First-principles data

When Al3GaN4 [P3m1] (+1.5% shear strain between [1-100] and [0001]) is calculated with DFT (PBE), the electron band mass is 0.27 m0. We ran rSCAN on Pb₅S₂SeTe₂ [R3m] and found that its electron band mass is 0.66 m0. We ran RPBE on cubic SrTiO3 [Pm-3m] (-1.5% biaxial strain in the (111) plane) and found that its electron band mass is 0.56 m0. Experiment gives SrTiO3 (Pm-3m) an electron mass of 1.5 mₑ (a cyclotron mass, at a low temperature, by quantum oscillations, on electron-doped single crystals). When KAs₄O₆I [P6/mmm] (+1% isotropic strain within the (0001) plane) is calculated with SCAN, the electron band mass is 0.37 m0.